Computed values

When tetragonal VIr2Zn (space group P4/mmm, No. 123) (at 2 GPa) is calculated with r²SCAN, the cell volume per atom is 14 Å³ per atom.
We ran r2SCAN+rVV10 on cubic Co3Pt (space group Pm-3m, No. 221) and found that its cell volume per atom is 12 Å³ per atom.
When La2RuGe (space group Amm2) is calculated with HISS, the cell volume per atom is 26 Å³ per atom.
We ran PBEsol on orthorhombic GeSi5C2 (space group Pmm2, No. 25) (+1.2% uniaxial strain along [100]) and found that its cell volume per atom is 15 Å³ per atom.
We ran PET-OMAD-S (machine-learned potential) on tetragonal TaNb2Mo2Rh (space group I4mm, No. 107) (at 12 GPa) and found that its cell volume per atom is 15 Å³ per atom.
We ran HSE06 on rhombohedral Pb4ZnS4Se (space group R3m, No. 160) and found that its cell volume per atom is 25 Å³ per atom.
When tetragonal LaOBr (space group P4/nmm, No. 129) (at 1.5 GPa) is calculated with optB88-vdW, the cell volume per atom is 21 Å³ per atom. Experimentally, LaOBr (P4/nmm) at ambient pressure has a volume of 21.07 Å³/atom (diffraction).
When cubic MnFe5 (space group F-43m, No. 216) (at 5 GPa) is calculated with optB88-vdW, the cell volume per atom is 12 Å³ per atom.
When trigonal MoSnSSe3 (space group P3m1, No. 156) is calculated with optB88-vdW, the cell volume per atom is 23 Å³ per atom.
When cubic Co2FeAl (space group Fm-3m, No. 225) (-1% biaxial strain in the (001) plane) is calculated with PBEsol, the cell volume per atom is 11 Å³ per atom.
When tetragonal SiSe2 (space group I-42d, No. 122) is calculated with PET-OMAD-S+D3(BJ) (machine-learned potential) (remark: doubtful: it relaxed to a cell whose proportions differ from the given one's by over 8%), the cell volume per atom is 23 Å³ per atom. In experiments on SiSe2 (Ibam), the volume is 28.25 Å³/atom (diffraction).
We ran r²SCAN on cubic BaWF6 (space group Fm-3m, No. 225) (+2% uniaxial strain along [001]) and found that its cell volume per atom is 24 Å³ per atom.